{"formula": "Na6SbBi", "sg": "P-6m2", "case": "-1% uniaxial strain along [0001]", "xc": "PBEsol", "mean transverse normal strain [%]": 0.075}
{"formula": "ordered WSe₀.₂₅S₁.₇₅", "sg": "R3m", "case": "-0.5% biaxial strain in the (0001) plane", "xc": "SevenNet-l3i5+D3(BJ) (machine-learned potential)", "mean atomic volume [Å³ per atom]": 17.5}
{"formula": "Sb₂Te₃", "sg": "R-3m", "xc": "PBE+D3(BJ)", "elastic stiffness constant C44 [GPa]": 38.06}
{"formula": "Ni₂AuSn", "sg": "Cmcm", "case": "+1.2% biaxial strain in the (001) plane", "xc": "PET-MAD-S 1.6 (machine-learned potential)", "energy difference ΔE with respect to the unstrained lattice [meV per atom]": 2.478, "average in-plane stress (tensile positive) [GPa]": 2.212}
{"formula": "CaMgAsBr", "sg": "Pmm2", "case": "at 2 GPa", "xc": "LDA", "mean atomic volume [Å³ per atom]": 22.7}
{"formula": "fcc Sr", "measured": "volume = 56.32 Å³/atom (diffraction)", "xc": "r2SCAN", "mean atomic volume [Å³ per atom]": 56.5}
{"formula": "ordered In₀.₅Al₀.₅Sb", "sg": "R3m", "case": "+2.25% shear strain between [1-100] and [0001]", "xc": "HSE06@PBE", "calculated band gap [eV]": 0.75}
{"formula": "Ba2ZrTiO6", "sg": "P4mm", "xc": "vdW-DF-cx", "calculated direct gap E_g,dir [eV]": 2.443}
{"formula": "B₂AsSb", "sg": "P3m1", "case": "-0.8% biaxial strain in the (0001) plane", "xc": "PET-OMAD-S (machine-learned potential)", "remark": "without LO-TO splitting", "highest optical phonon frequency at Γ [1/cm]": 656}
{"formula": "Mn₄Ni₃Pd", "sg": "Im-3m", "xc": "WC", "net spin moment [μB/atom]": 0.00}
{"formula": "VMn4Al8", "sg": "I4/mmm", "xc": "PBE", "E_f [eV per atom]": -0.18}
{"formula": "ZrFe₆Ge₆", "sg": "P6/mmm", "case": "+2.4% biaxial strain in the (11-20) plane, other dimensions held", "xc": "PBEsol", "calculated band gap [eV]": 0.00}
{"formula": "AgNO2", "sg": "Imm2", "case": "+2.4% uniaxial strain along [100], other dimensions held", "xc": "r²SCAN+D4", "electron band mass [m_e]": 1.73}
{"formula": "hexagonal Pd₂Si", "case": "at 5 GPa", "measured": "Pd2Si (P-62m) at ambient pressure: volume = 13.94 Å³/atom (diffraction)", "xc": "PBEsol", "mean atomic volume [Å³ per atom]": 13.5}
{"formula": "CaF₂", "sg": "Fm-3m", "measured": "volume = 13.59 Å³/atom (diffraction)", "xc": "revPBE", "mean atomic volume [Å³ per atom]": 14.5}
{"formula": "ordered YGaAl₀.₅In₀.₅N₃", "sg": "P1", "case": "+1.6% biaxial strain in the (001) plane", "xc": "PBE", "a [Å]": 6.146, "b [Å]": 8.179, "unit-cell edge length c [Å]": 7.990, "D_calc [g cm⁻³]": 5.248, "mean distance to the closest neighbouring atom [Å]": 2.023, "shortest bond length from Ga to its first coordination sphere [Å]": 1.939}
{"formula": "NbMo₃S₃Se₂Te₃", "sg": "Pm", "case": "+2.25% uniaxial strain along [100]", "xc": "LDA", "remark": "doubtful", "density of states N(E) averaged over approximately E_F ± 0.4 eV [states/eV per atom]": 0.279}
{"formula": "Ta₂NbMoCo₈", "sg": "P3m1", "case": "+0.8% uniaxial strain along [0001]", "xc": "PBE", "net spin moment [μB/atom]": 0.47}
{"formula": "ZnNi₂O₄", "sg": "I4₁/a", "xc": "r2SCAN", "density of states N(E) averaged over approximately E_F ± 0.4 eV [states/eV per atom]": 0.440, "degree of spin polarisation around E_F [%]": 99.96, "highest spin moment of any atom [μ_B]": 0.947}
{"formula": "Si5C3Ge2", "sg": "R3m", "case": "at 2.5 GPa", "xc": "WC", "density of states N(E) averaged over approximately E_F ± 0.2 eV [states/eV per atom]": 0.206}
{"formula": "Au", "sg": "Im-3m", "measured": "Au (Fm-3m): volume = 16.88 Å³/atom (293 K, diffraction)", "xc": "optB88-vdW", "mean atomic volume [Å³ per atom]": 18.1}
{"formula": "Ga5AlN6", "sg": "Cm", "case": "+4.5% biaxial strain in the (100) plane, other dimensions held", "xc": "PBEsol+D3(BJ)", "harmonic mean of the directional hole effective masses [m_e]": 0.357}
{"formula": "AlB₅N₄P₂", "sg": "Amm2", "xc": "r²SCAN+D3(BJ)", "calculated band gap [eV]": 0.58}
{"formula": "wurtzite CdSe", "sg": "P6₃mc", "case": "started as Cmc21", "measured": "volume = 28.05 Å³/atom (diffraction)", "xc": "PBEsol", "mean atomic volume [Å³ per atom]": 28.1}
{"formula": "Hf4AuCu", "sg": "C2/m", "case": "-2% biaxial strain in the (001) plane", "xc": "PBEsol", "mean atomic volume [Å³ per atom]": 18.7}
{"formula": "BaPb₃Al₂Ta₂O₁₂", "sg": "I4mm", "xc": "HSE06", "calculated band gap [eV]": 2.79}
{"formula": "gamma-Ge3N4", "sg": "Fd-3m", "xc": "PBE", "calculated direct gap E_g,dir [eV]": 1.877}
{"formula": "Y₃TlZnP₄", "sg": "P-43m", "case": "+1.6% biaxial strain in the (001) plane", "xc": "HSE06@PBE", "calculated band gap [eV]": 1.48}
{"formula": "wurtzite GaN", "sg": "P6₃mc", "case": "+1.5% biaxial strain in the (0001) plane, other dimensions held", "xc": "PET-OMat-S+D3(BJ) (machine-learned potential)", "energy difference ΔE with respect to the unstrained lattice [meV per atom]": 7.178, "average in-plane stress (tensile positive) [GPa]": 6.479}
{"formula": "Zr₃Si₃N₈", "sg": "C2", "case": "at 12 GPa", "xc": "r2SCAN", "mean atomic volume [Å³ per atom]": 11.2}
{"formula": "RbAuO₂", "sg": "Cmcm", "case": "+2.4% biaxial strain in the (001) plane", "xc": "HSE06@PBE", "calculated band gap [eV]": 3.38}
{"formula": "TaNbC", "sg": "P3m1", "xc": "PBE", "a [Å]": 3.129, "unit-cell edge length c [Å]": 24.89, "D_calc [g cm⁻³]": 11.25, "mean distance to the closest neighbouring atom [Å]": 2.196}